When CuLi2O12Re3 [#97] is calculated with r2SCAN meta-GGA, the heat of formation is -1.77 eV atom⁻¹.
When FLuO [#129] is calculated with rev-vdW-DF2, the density is 9.07 g/cm^3 and the energy above the convex hull of competing phases is 36 meV/atom.
When Mn2O3Zn [#115] is calculated with r2SCAN meta-GGA, the volume is 12.4 Å^3/atom.
We ran r2SCAN meta-GGA on Cr5ReSi2 [#115] and found that its calculated band gap is 0.00 eV.
We ran r2SCAN meta-GGA on Sr7Fe2O10 [R-3m] and found that its volume is 15.8 Å^3/atom.
As measured, Al2CoO4 (Fd-3m) has a highest zone-centre phonon of 751 cm⁻¹ (powder, Raman). When Al2CoO4 spinel is calculated with PBEsol, harmonic, the PBEsol frequency of the lowest zone-center optical mode (imaginary given as negative) is 189 cm^-1, the ω_max(Γ) (PBEsol, no NAC) is 752 cm^-1, the lowest phonon frequency at cell-doubling q-points (PBEsol, negative if imaginary) is 109 cm^-1, the GGA-PBEsol frequency of the leading phonon instability (negative, 0 if absent) is 0 cm^-1, the PBEsol highest phonon frequency ω_max is 769 cm^-1 and the average phonon frequency (PBEsol) is 436 cm^-1.
We ran r2SCAN meta-GGA on L12 Fe3Ge and found that its shear modulus G is 74 GPa and its Young's modulus E is 194 GPa.
We ran r2SCAN meta-GGA on LaSSb [#129] and found that its volume is 26.6 Å^3/atom.
We ran PBE0 on B2O6S [#96] and found that its calculated band gap is 9.32 eV.
We ran r2SCAN+rVV10 on B2MnNdO8 [#2] and found that its shear modulus G is 23 GPa and its Young's modulus E is 57 GPa.
Measurements on Br2Si (C2/c) find a volume of 34.42 Å³/atom (250 K, diffraction). When Br2Si [#148] is calculated with r2SCAN+D4, the volume is 34.4 Å^3/atom.
When As4H4N2S4 [#5] is calculated with r2SCAN+D4, the calculated band gap is 2.16 eV.